formula, space group, system, method, remark, result, observed
LiO (dilithium peroxide), P-62m, "neutral Li monovacancy (site 1 of 2), in the lithium-rich limit, using a cell of 36 atoms", revPBE, -, defect formation enthalpy ΔHf 3.0 eV, -
Na2SrCdSb2, Pmc21, "neutral Cd monovacancy, 24-site supercell", r2SCAN, -, average outward movement of the atoms coordinating the defect site 0.018 Å; displacement d_max of the most displaced host atom 0.284 Å, -
NbB (niobium monoboride), -, "(001)-oriented film, film thickness ~8 Å", LDA, -, work function Φ 3.6 eV, -
TiVSi4, Amm2, -, LDA, -, density of states within about 0.2 eV of the Fermi energy 0.495 states/eV per atom, -
W2B (tungsten hemiboride), I4/mcm, "Ta at the W position, 1-in-16 replacement", PBEsol, -, energy of substitution -0.5 eV, -
MgZnO2 (11-20) surface, P3m1, 4.9 Å thick layer, HSE06@PBE, -, calculated lowest direct band-gap energy E_dir 3.983 eV, "MgZnO2 (alloy, P63mc): band gap = 4.5 eV (film)"
SnSiO4, Pc, "neutral O self-interstitial, 24 atoms per supercell, pure elements as reference", LDA, doubtful: it includes the strain energy of another functional's geometry, defect formation enthalpy ΔHf 0.6 eV, -
TeO2 (tellurium(IV) oxide), -, "(001)-oriented film, ~9 Å thick, outermost Te replaced by Si", PW91, -, ionization potential (IP) 6.4 eV, -
Al4In2P2As3Sb, Cm, -, PBE, doubtful: it includes the strain energy of another functional's geometry, ΔE_mix vs. Cm In6P2As3Sb and Cm Al6P2As3Sb 12.04 meV atom⁻¹, -
InAl3Ga2N6, Cm, -, PBEsol, -, compression modulus 184 GPa, -
alpha-cristobalite silicon(IV) oxide (0 0 1) surface, -, 10.6 Å thick layer, PBEsol, -, electron affinity 4.4 eV, "SiO2 (amorphous): electron affinity = 0.9 eV (300 K, approximate)"
Cd2HgSeTe2, P3m1, -, PBEsol, doubtful, C44 12.57 GPa; Poisson's ratio (Voigt–Reuss–Hill average) 0.362; longitudinal wave speed cL in a polycrystal 3.080 km/s; transverse wave speed cT in a polycrystalline solid 1.431 km/s; Debye temperature from elastic constants 150.5 K, -
SrCu2Ga (11-20) surface, R-3m, 6.3 Å thick layer, PET-MAD-S 1.6 (machine-learned potential), -, surface energy γ 1.1 J/m2, -
SiGe3O8, P2, -, PBEsol, doubtful, hole effective mass (harmonic mean over directions) 0.959 m_0, -
Cd3SSe2 (0 0 1) surface, Immm, 11.8 Å thick layer, TPSS, doubtful: it includes the strain energy of another functional's geometry, surface energy γ 0.5 J/m2, -
BN (boron nitride), P-6m2, "2D slab, 4 layers thick", HSE06, -, calculated lowest direct band-gap energy E_dir 5.854 eV, "BN (hexagonal (layered), P63/mmc): smallest direct gap = 6.42 eV (film, 300 K, photocurrent excitation spectroscopy)"
Hf4S5Se2Te, Cm, -, r2SCAN, doubtful: it includes the strain energy of another functional's geometry, formation energy -1.6 eV per atom, -
In2PO5, P-1, "N at the O position (site 3 of 5), 1-in-20 replacement", r2SCAN, doubtful: it includes the strain energy of another functional's geometry, energy of substitution 4.4 eV, -
In2BAs3 (1 0 0) surface, Imm2, 9.8 Å thick layer, r2SCAN, -, surface energy γ 0.4 J/m2, -
Mg3Zn2O5, C2/m, "(100) surface, 17.3 Å film", PBE+U, -, work function Φ 5.0 eV, -
IrWO5, Amm2, -, PET-OMat-S (machine-learned potential), -, compression modulus 193 GPa, -
WMoSi4, Cmmm, "neutral Mo monovacancy, 36 atoms per supercell, pure elements as reference", AM05, doubtful: it includes the strain energy of another functional's geometry, defect formation enthalpy ΔHf 4.0 eV, -
ZrMoN2, P-6m2, "neutral Zr monovacancy, 36-site supercell", PBEsol, -, average outward movement of the atoms coordinating the defect site 0.062 Å; displacement d_max of the most displaced host atom 0.073 Å, -
NaTl-type LiZn (1 1 1) surface, -, 7.1 Å thick layer, PBE, -, work function Φ 2.9 eV, -